Computed values

* NaCl-type AsSc: PBE mean atomic volume 20.7 A^3/atom [experiment: volume 20.39 Å³/atom (diffraction)]
* ordered Ge₀.₅Si₀.₅O₂ in Pmn2₁, #31: PBEsol mean atomic volume 8.6 A^3/atom
* ordered Cd₀.₅Hg₀.₅S in P-4m2, #115: LDA mean atomic volume 24.3 A^3/atom
* ordered GaAs₀.₅P₀.₅ in Cm, #8, ε_[001] = +2%, uniaxial: PET-OMat-S (machine-learned potential) mean atomic volume 22.6 A^3/atom
* BaO₆SSi in F-43m, #216: LDA mean atomic volume 10.5 A^3/atom
* gold gallium telluride (AuGaTe₂) in R-3m, #166: PBE mean atomic volume 24.9 A^3/atom
* Li2TaNbO6 in R3, +2.4% uniaxial strain along [11-20]: PBEsol mean atomic volume 10.7 A^3/atom
* Al₂CHf₄N in P-3m1, #164: PBE mean atomic volume 16.3 A^3/atom
* Ag-Cu-In compound AgCu₂In in F-43m, #216, at 4 gigapascals: r2SCAN mean atomic volume 15.0 A^3/atom
* BP in P6₃/mmc, #194: r²SCAN+rVV10 mean atomic volume 16.2 A^3/atom [experiment: BP (F-43m): volume 11.77 Å³/atom (diffraction)]
* Li2Co3VO8 in R-3m: PET-MAD-S 1.6 (machine-learned potential) mean atomic volume 9.1 A^3/atom
* scandium zinc carbide (ScZn₃C₂) in P6/mmm, #191: PBEsol mean atomic volume 11.9 A^3/atom
* manganese sulfide (MnS) in P4/nmm, #129, at 2 gigapascals: PBE mean atomic volume 16.7 A^3/atom [experiment: MnS (F-43m) at ambient pressure: volume 21.95 Å³/atom (diffraction)]
* Ge₆Si₅Sn in Pm, #6: PBE mean atomic volume 23.1 A^3/atom
* barium strontium ruthenium oxide (BaSrRu₂O₆) in Imm2, #44: revPBE mean atomic volume 13.2 A^3/atom
* ruthenium zirconium nitride (Ru₃ZrN₄) in C2/m, #12: PET-MAD-S 1.6 (machine-learned potential) mean atomic volume 10.2 A^3/atom
* zinc tin sulfide (ZnSnS₂) in P4mm, #99: rev-vdW-DF2 mean atomic volume 22.4 A^3/atom
* calcium magnesium molybdenum selenide (CaMgMo₂Se₈) in I-4, #82: PBEsol mean atomic volume 25.3 A^3/atom
* SrV2P4O14 in P-1, -0.75% uniaxial strain along [010]: PET-OMat-S+D3(BJ) (machine-learned potential) mean atomic volume 12.4 A^3/atom
* CdI2-type HfS₂, ε_[1-100] = +1%, uniaxial: PBE+D3(BJ) mean atomic volume 21.7 A^3/atom
* niobium nitride (NbN) in I4₁md, #109: PBE mean atomic volume 10.9 A^3/atom [experiment: NbN (Fm-3m): volume 10.47 Å³/atom (diffraction)]
* CdPO3 in R3, -1.2% uniaxial strain along [0001]: SevenNet-l3i5 (machine-learned potential) mean atomic volume 17.6 A^3/atom
* Ge2Bi2Te5 in Cm, +1% biaxial strain in the (100) plane: PET-OMat-S (machine-learned potential) mean atomic volume 34.7 A^3/atom
* AsBrCu₂ in R3m, #160: PBEsol mean atomic volume 19.7 A^3/atom